CuCr2Se4 (Fd-3m) by DFT (PBEsol) -> DOS within ~0.4 eV of E_F 0.345 states/eV per atom, spin polarisation near the Fermi level 67.04 %, maximum local spin moment 2.758 Bohr magnetons [lab value: ordered moment 2.81 μB (for Cr, neutron diffraction)]
B1 YN, +0.8% biaxial strain in the (001) plane by SCAN -> E_strain 2.654 meV atom⁻¹, average in-plane stress (σ_xx + σ_yy)/2 (tensile > 0) 2.916 GPa
ordered MgSn₀.₅Ge₀.₅N₂ (Pc) by PET-MAD-S 1.6 (machine-learned potential) (remark: without LO-TO splitting) -> highest-frequency Γ mode without LO–TO splitting 726 cm⁻¹
K₂Au₃ (Immm), +1.2% biaxial strain in the (001) plane by r2SCAN meta-GGA -> lattice parameter a 4.963 Å, cell parameter along the b axis 5.565 Å, lattice parameter c 9.952 Å, D_calc 8.085 g/cm3, nearest-neighbor distance averaged over all atoms 3.010 Å, shortest center-to-vertex distance in the K coordination polyhedron 3.355 Å [lab value: K2Au3 (Immm): a = 4.875, b = 5.545, c = 10.004 Å (diffraction, on the paper's own axes)]
BiSbO₄ (Cmmm) by HSE03 -> calculated smallest direct gap 2.878 eV
In₂GaBN₄ (Pm) by DFT (PBEsol) -> V/N 11.6 Å^3/atom
CoCuSbP (P3m1), -1% biaxial strain in the (11-20) plane by r2SCAN meta-GGA -> DOS within ~0.2 eV of E_F 0.487 states/eV per atom, mean Fermi speed 5.295 10⁵ m/s, E_strain 1.604 meV atom⁻¹, average in-plane stress (σ_xx + σ_yy)/2 (tensile > 0) -1.590 GPa
Sc6InN7 (R-3m) by r2SCAN meta-GGA -> calculated band gap 0.67 eV